| Formula | Space group | System | expt. | Method | Remark | Result |
|---|---|---|---|---|---|---|
| Au | Im-3m | - | - | PBE | - | mean Fermi velocity 13.64 10⁵ m/s |
| SnTi₂Sr₃O₉ | P4/mmm, #123 | under biaxial strain of +1.5% in the (001) plane | - | rigid-ion Morse (force field) | - | energy relative to the unstrained cell 4.717 meV/atom; mean in-plane stress, positive in tension 3.913 GPa |
| CsNSe | Amm2, #38 | - | - | PBEsol | - | density of states within about 0.2 eV of the Fermi level 0.814 states/eV per atom; mean Fermi velocity 3.398 10⁵ m/s |
| InSc₃N₄ | P4/mmm, #123 | - | - | PET-OMat-S (machine-learned potential) | - | shear modulus (Hill average) 125.0 GPa; Young's modulus (Hill average) 305.3 GPa; elastic constant C11 378.3 GPa; elastic constant C12 68.49 GPa; elastic constant C13 112.5 GPa; elastic constant C33 302.6 GPa |
| WVO₅ | I4mm, #107 | at 9 GPa | - | r2SCAN+SOC | - | volume 15.5 Å³/atom |
| hexagonal TiBaO₃ | P6₃/mmc, #194 | ε_[0001] = -2%, uniaxial | - | rigid-ion Morse (force field) | - | energy relative to the unstrained cell 4.811 meV/atom; uniaxial stress, positive in tension -5.805 GPa |
| CaSr₂O₃ | P3̄m1, #164 | under biaxial strain of +1.2% in the (0001) plane | - | rigid-ion Morse (force field) | - | volume 16.0 Å³/atom |
| VZr | Pm-3m | - | - | SCAN | not the ground state | net moment 1.40 μB/atom |
| ZnCoO₃ | R3̄, #148 | ε_[0001] = -1%, uniaxial | - | PBEsol | - | largest spin moment on one atom 0.656 μB; energy relative to the unstrained cell 0.680 meV/atom; uniaxial stress, positive in tension -1.731 GPa |
| ZrSiC₂ | P6₃mc, #186 | under biaxial strain of +1% in the (0001) plane | - | PET-OMat-S+D3(BJ) (machine-learned potential) | - | volume 13.4 Å³/atom |
| PbSi5C6 | P3m1 | +1.6% biaxial strain in the (10-10) plane, other dimensions held | - | GFN1-xTB (tight binding) | - | energy relative to the unstrained cell 8.545 meV/atom; mean in-plane stress, positive in tension 6.803 GPa |
| Sn₃P₄ | P6₃/m, #176 | - | - | PBE | - | computed band gap 0.00 eV |
| ZnMgO₂ | Pm, #6 | under biaxial strain of +1% in the (001) plane | ZnMgO2 (alloy, P63mc): band gap = 4.5 eV (film) | PBE | - | computed smallest direct gap 2.138 eV |
| GeTiN2 | R-3m | - | - | PBE | doubtful | density of states within about 0.2 eV of the Fermi level 0.138 states/eV per atom |
| AlB₂Sb₂P | P3m1, #156 | - | - | PBEsol | - | energy of formation 0.24 eV/atom |
| PdNiSi | F4̄3m, #216 | - | - | PET-OMat-S (machine-learned potential) | - | energy of formation -0.47 eV/atom |